First-principles data

* ZnGeN2 (zinc germanium nitride) in R3m, No. 160: DFT (PBEsol) volume 11 Å³/atom; vs experimental value: ZnGeN2 (Pna21): volume 11.40 Å³/atom (diffraction)
* CuAl5 in P-3m1, No. 164: EAM (force field) volume 16 Å³/atom